## ordered AlIn0.5Ga0.5O3 (R3), molybdenum at the aluminum position (site 2 of 2), substitution level 1/8
HSE06@PBE results
calculated widest band gap in the vicinity of the Fermi level: 2.807 eV
calculated highest occupied to lowest unoccupied eigenvalue gap: 1.673 eV
total spin magnetic moment of the cell: 3 μ_B
maximum spin magnetic moment on a single atom: 2.347 μ_B

## Al2SbAs (P-4m2), Hg substituting for Al, 5% Hg
HSEsol results
calculated widest band gap in the vicinity of the Fermi level: 0.797 eV
calculated highest occupied to lowest unoccupied eigenvalue gap: 0.053 eV
maximum spin magnetic moment on a single atom: 0.109 μ_B

## ordered BaHf0.5Zr0.5O3 (P4/mmm), fluorine at the oxygen position (next to 2 Zr), substitution level 1/18
RPBE results
calculated widest band gap in the vicinity of the Fermi level: 3.292 eV
calculated highest occupied to lowest unoccupied eigenvalue gap: 0.000 eV

## ordered GeS0.5Se0.5 (P2_1/m)
DFT (LDA) results
calculated widest band gap in the vicinity of the Fermi level: 1.040 eV
calculated highest occupied to lowest unoccupied eigenvalue gap: 1.040 eV
lab value: GeS0.5Se0.5 (alloy, Pnma): band gap = 1.28 eV (optical absorption)

## CrSe2 (P63/mmc), under +1% of biaxial strain in the (0001) plane
rev-vdW-DF2 results
calculated widest band gap in the vicinity of the Fermi level: 0.427 eV
calculated highest occupied to lowest unoccupied eigenvalue gap: 0.427 eV
lab value: CrSe2 (1H (trigonal prismatic) monolayer, P63/mmc): band gap = 0.75 eV (monolayer, film, nanostructure, scanning tunneling spectroscopy)

## ordered WS1.5Se0.5 (P3m1), bismuth at the tungsten position (next to 6 S), substitution level 1/8
hybrid DFT (HSE06) results
calculated widest band gap in the vicinity of the Fermi level: 0.313 eV
calculated highest occupied to lowest unoccupied eigenvalue gap: 0.000 eV

## ordered Ta1.5Nb0.5O5 (Amm2)
hybrid DFT (HSE06) results
calculated widest band gap in the vicinity of the Fermi level: 4.077 eV
calculated highest occupied to lowest unoccupied eigenvalue gap: 4.077 eV

## Zn2SSe (P-4m2), neutral S vacancy, 32-atom cell
HSE06@PBE results
calculated widest band gap in the vicinity of the Fermi level: 2.476 eV
calculated highest occupied to lowest unoccupied eigenvalue gap: 2.476 eV